Relaxed structures from a DFT study of Ba on Y's site in Y2O3 (Ia-3)

They can include metastable forms and reference structures, such as a clean host or a free molecule. Learned potentials proposed many of the starting structures, and made any amorphous part.

A periodic cell (BaO48Y31, charge +1), relaxed in r2SCAN with forces of up to 0.23 eV/Å left:
80
Lattice="0 0 -10.6087 0 10.6087 0 10.6087 0 0" pbc="T T T"
Y 7.877 2.356 -10.604
Y 10.58 5.332 -10.563
Y 7.959 7.638 -10.557
Y 5.308 10.592 -10.587
Y 2.711 8.22 -10.543
O 3.628 1.336 -9.66
O 1.49 6.625 -9.553
O 6.742 3.939 -9.546
O 9.043 9.2 -9.428
O 1.04 3.744 -9.239
O 3.884 4.248 -9.169
O 6.338 6.789 -9.215
O 4.304 9.128 -9.186
O 6.599 1.056 -9.089
O 9.378 1.663 -9.131
O 9.215 6.324 -9.087
O 1.475 9.391 -8.947
Y 5.27 2.665 -8.313
Y 10.586 7.938 -8.26
Y 8.268 0.039 -7.951
Y 2.28 5.27 -7.95
Y 7.596 5.293 -7.95
Y 2.987 10.559 -7.908
Y 10.579 2.651 -7.565
Y 5.323 7.949 -7.597
O 9.211 4.255 -6.788
O 3.926 6.308 -6.828
O 6.704 9.55 -6.799
O 4.256 1.507 -6.711
O 6.302 3.797 -6.687
O 1.031 6.75 -6.695
O 1.374 1.041 -6.643
O 9.573 9.125 -6.622
O 9.119 1.373 -6.269
O 1.49 3.908 -6.314
O 6.803 6.671 -6.322
O 3.842 9.213 -6.304
Y 2.655 7.549 -5.365
Y 5.365 0.008 -5.349
Y 2.74 2.325 -5.324
Y 7.917 3.01 -5.309
Y 5.3 5.309 -5.297
Y 10.589 5.32 -5.329
Y 7.943 8.296 -5.284
Y 10.539 10.535 -5.305
O 1.468 9.171 -4.388
O 6.79 1.399 -4.264
O 3.811 3.932 -4.254
O 9.11 6.691 -4.262
O 9.53 3.851 -3.96
O 3.974 1.01 -3.888
O 4.251 6.816 -3.922
O 6.343 9.123 -3.93
O 6.667 4.279 -3.8
O 1.374 6.311 -3.839
O 9.243 9.567 -3.747
O 1.221 1.543 -3.558
Y 5.296 2.65 -2.994
Y 0.016 7.912 -2.994
Y 2.573 10.245 -2.848
Y 2.99 5.328 -2.651
Y 8.249 5.385 -2.656
Y 7.59 0.036 -2.647
Y 10.413 2.879 -2.299
Y 5.369 7.929 -2.301
O 1.604 1.463 -2.07
O 9.098 1.29 -1.634
O 1.348 4.287 -1.453
O 6.692 6.36 -1.467
O 1.315 8.923 -1.509
O 4.034 9.498 -1.465
O 6.263 1.49 -1.363
O 4.263 3.842 -1.39
O 9.566 6.845 -1.353
O 9.027 4.043 -1.019
O 3.841 6.661 -1.039
O 6.839 9.25 -1.029
Ba 0.107 0.083 -0.059
Y 2.701 3.095 -0.01
Y 5.322 5.324 -0.004

A periodic cell (BaO48Y31, charge +1), relaxed in r2SCAN with forces of up to 0.17 eV/Å left:
80
Lattice="0 0 -10.6087 0 10.6087 0 10.6087 0 0" pbc="T T T"
Y 0.063 5.245 -10.53
Y 7.89 7.676 -10.504
Y 2.725 8.145 -10.466
O 3.758 1.367 -9.577
O 6.791 3.933 -9.581
O 1.534 6.571 -9.484
O 8.947 9.155 -9.353
O 6.62 1.034 -9.158
O 9.376 1.639 -9.183
O 1.069 3.748 -9.248
O 9.207 6.302 -9.164
O 6.327 6.793 -9.222
O 4.319 9.087 -9.225
O 3.956 4.273 -9.143
O 1.488 9.341 -8.972
Y 5.293 2.643 -8.326
Y 10.576 7.914 -8.249
Y 7.606 5.284 -7.969
Y 3 10.579 -7.952
Y 8.24 0.043 -7.942
Y 2.346 5.254 -7.933
Y 10.574 2.643 -7.634
Y 5.327 7.958 -7.591
O 1.363 1.032 -6.851
O 9.22 4.263 -6.818
O 3.936 6.349 -6.801
O 6.68 9.567 -6.778
O 4.266 1.495 -6.709
O 6.332 3.803 -6.699
O 1.044 6.774 -6.661
O 9.577 9.095 -6.609
O 1.47 3.914 -6.365
O 9.116 1.38 -6.32
O 6.816 6.676 -6.339
O 3.825 9.229 -6.331
Y 2.656 2.336 -5.382
Y 0.001 5.269 -5.352
Y 5.322 0.014 -5.343
Y 10.594 0.034 -5.33
Y 7.945 2.982 -5.34
Y 5.295 5.305 -5.331
Y 2.681 7.602 -5.332
Y 7.927 8.321 -5.298
O 6.777 1.396 -4.292
O 3.797 3.942 -4.292
O 9.09 6.667 -4.215
O 1.513 9.242 -4.207
O 1.062 1.538 -4.019
O 9.541 3.823 -3.976
O 3.952 1.073 -3.874
O 1.393 6.313 -3.885
O 4.28 6.808 -3.931
O 6.319 9.14 -3.923
O 6.665 4.259 -3.831
O 9.229 9.581 -3.796
Y 0.012 7.929 -3.245
Y 5.289 2.668 -3.029
Y 2.425 0.116 -2.788
Y 7.585 0.054 -2.676
Y 8.219 5.236 -2.743
Y 3.011 5.326 -2.667
Y 0.038 2.726 -2.389
Y 5.3 7.976 -2.303
O 9.129 1.294 -1.693
O 1.392 4.334 -1.492
O 6.803 6.411 -1.501
O 3.738 9.498 -1.466
O 6.265 1.497 -1.405
O 4.295 3.845 -1.417
O 1.681 1.492 -1.29
O 9.114 4.094 -1.075
O 10.049 7.283 -1.13
O 0.662 8.184 -1.145
O 3.882 6.66 -1.034
O 6.763 9.262 -1.042
Y 7.916 2.365 -0.058
Y 2.697 3.014 -0.05
Y 5.252 0.018 -0.014
Y 5.344 5.287 -0.02
Ba 0.021 10.604 -0.05
